Simulation summary

formula, space group, system, theory, remark, result, experiment
MoSTe, -, ultrathin sheet, rSCAN, doubtful, electron affinity χ 4.91 eV, -
chalcopyrite CuGaSe2, I-42d, "neutral Se vacancy, 32-atom cell, from the pure elements", PBE+D4, doubtful: it includes the strain energy of another functional's geometry, E_f 2.64 eV, -
WIrO4, Cmmm, -, GGA-PBEsol, -, unit cell dimension a 6.532 angstrom; b-axis lattice constant 6.679 angstrom; c lattice constant 3.011 angstrom; ρ_calc 11.12 g/cm³; average nearest-neighbour interatomic distance 1.968 angstrom; shortest nearest-neighbor distance 1.930 angstrom, -
InGaSTe, Pmn21, "(100) surface, 4.1 Å film", PET-OMAD-S (machine-learned potential), -, surface energy per unit area 0.18 J/m2, -
Ga3AsP2, P2_1, -, GGA-PBEsol, -, unit cell dimension a 3.884 angstrom; b-axis lattice constant 6.402 angstrom; c lattice constant 10.27 angstrom, -
CaCd2P2, P-3m1, "(11-20) surface, 8.6 Å film", PBE+D3(BJ), -, electron affinity χ 3.61 eV, -
magnesium gallium aluminum oxide (MgGaAlO4), Imma, "neutral Al on the Ga site, 28-site supercell", GGA-PBEsol, -, average nearest-neighbor outward relaxation at the defect site -0.060 angstrom; maximum atomic displacement in the host lattice 0.069 angstrom, -
BN (boron nitride), Fmm2, -, optB88-vdW, -, volume per atom 8.9 Å³/atom, BN (F-43m): volume = 5.91 Å³/atom (diffraction)
GaS (gallium(II) sulfide), R-3m, "Zn on the Ga site, +2.4% biaxial strain in the (0001) plane, 1/14 doping", PET-OMAD-S+D3(BJ) (machine-learned potential), -, substitutional energy 0.36 eV, -
AlBNP(11-20), P3m1, 7.9 Å thick, GGA-PBE, -, IP 5.21 eV, -
WSSe, P-3m1, "sheet, 3 layers", GGA-PBE, doubtful, IP 5.19 eV, -
CoAg, P4/mmm, -, DFT-LDA, doubtful: it includes the strain energy of another functional's geometry, alloy formation energy referenced to the Fm-3m phases of silver and cobalt 480.7 meV atom⁻¹, -